Computed values

monoclinic Cs₂KGdI₆ [P2₁/c] by PBE -> mass density 3.91 g cm⁻³, formation energy with respect to competing phases -5 meV atom⁻¹, E_coh 2.92 eV/atom
NaLa2Sb4 [P-4m2] by PBE -> volume 33.4 Å3/atom
ScNi2P2 [I4/mmm] by PBEsol -> ω_log 23.0 meV, λ⟨ω²⟩ 176 meV²
CaFeSiO5 [C2/c] by r2SCAN -> formation energy with respect to competing phases 21 meV atom⁻¹
CeV4B4 [Immm] by r2SCAN -> mass density 6.44 g cm⁻³, formation energy with respect to competing phases 178 meV atom⁻¹, E_coh 5.91 eV/atom, N(EF) 0.56 per eV per atom
tetragonal plumbous oxide (PbO) [P4/nmm] by PBE -> volume 23.1 Å3/atom; vs experimental value: volume 19.63 Å³/atom (78 K, diffraction)
monoclinic MnFeF₆ [C2/c], transition: Néel by r2SCAN+U fit to orders, mean field -> mean-field T_N from exchange constants fitted to magnetic orderings 246 K
tetragonal strontium nickelate (SrNiO₃) [I4/mcm], treated as non-magnetic by r2SCAN -> ΔEf -1.74 eV/atom